Calculated properties

BiNa2SbO6 in R3, +0.5% (0001) biaxial strain by SCAN (remark: doubtful: the cell isn't fully relaxed) => CBM effective mass 0.44 m0
Zn2CdS3 in P3m1, -0.8% (0001) biaxial strain by PBEsol => hole eff. mass (directional harmonic avg.) 0.469 m0, energy difference ΔE with respect to the unstrained lattice 1.214 meV/atom, mean in-plane stress σ∥ (positive = tensile) -1.002 GPa
WMoPb2O8 in I-4, -3% [110] uniaxial strain by PBE (remark: doubtful) => hole eff. mass (directional harmonic avg.) 1.433 m0
PbGe2C3 in P3m1 by PBEsol => calculated lowest direct bandgap 0.738 eV
MoNb2Ti2N5 in Cm, +1.2% (001) biaxial strain by PBEsol => calculated electronic band gap 0.00 eV
ZrNbRu2Si2 in Pm, +1% biaxial strain in the (010) plane by PET-OMat-S (machine-learned potential) => mean atomic volume 15.6 Å^3/atom
CuPt-ordered Ga2PAs, +3% [0001] uniaxial strain by MACE-MPA-0 (machine-learned potential) (remark: without LO-TO splitting) => highest-frequency Γ mode without LO–TO splitting 321 1/cm
Bi2NbTa in Pc by WC (remark: doubtful: it includes the strain energy of another functional's geometry) => formation enthalpy 0.45 eV atom⁻¹
FeLiCs4Br8 in P4/mmm, +4.5% (001) biaxial strain by PBE => highest spin magnetic moment among all atomic sites 2.654 Bohr magnetons
WVSe2Te2, sheet, +6% uniaxial strain along a shortest lattice vector, other dimensions held by PBEsol => average nearest-neighbor distance 2.571 Å, thickness between the outermost atoms 3.807 Å, shortest W–neighbor distance in the first coordination shell 2.502 Å
Zn3MgS2Se2 in P3m1, +2% [1-100] uniaxial strain by optB88-vdW => hole eff. mass (directional harmonic avg.) 0.442 m0
HfTi2Sr3O9 in P4/mmm by MACE-MPA-0 (machine-learned potential) => formation enthalpy -3.36 eV atom⁻¹
CoMnV2As2 in R3m by PBE (remark: without LO-TO splitting) => highest-frequency Γ mode without LO–TO splitting 332 1/cm
Cs2ClBr in C2/m, +0.8% biaxial strain in the (001) plane by PET-OMat-S (machine-learned potential) => energy difference ΔE with respect to the unstrained lattice 0.380 meV/atom, mean in-plane stress σ∥ (positive = tensile) 0.160 GPa
Sn3SiO8 in Cmmm by PBE+D3(BJ) => CBM effective mass 0.18 m0
TaAlK4Cl12 in R-3m by PBEsol => formation enthalpy -1.75 eV atom⁻¹
In2Ga3PSb4 in R3m by rSCAN => mean atomic volume 29.6 Å^3/atom
Y3InN4 in R-3m by MACE-MPA-0 (machine-learned potential) => mean atomic volume 14.4 Å^3/atom
TlGaSeTe in R3m by PBE+D3(BJ) => mean atomic volume 30.0 Å^3/atom
InI, two-dimensional crystal, strained -1.6% along both in-plane axes by HSEsol => IP 5.01 eV
AlCuCoPt in P4mm by PET-OMat-S (machine-learned potential) => mean atomic volume 12.9 Å^3/atom
baddeleyite-type TaNO, -3% (001) biaxial strain by PET-MAD-S 1.6 (machine-learned potential) => mean atomic volume 10.3 Å^3/atom [measured: unstrained TaNO (P21/c): volume = 10.66 Å³/atom (diffraction)]
HfSSe in P2/m, -3% (100) biaxial strain by LDA => mean atomic volume 20.9 Å^3/atom
Sn2GeGa5 in P3m1 by r2SCAN => formation enthalpy 0.14 eV atom⁻¹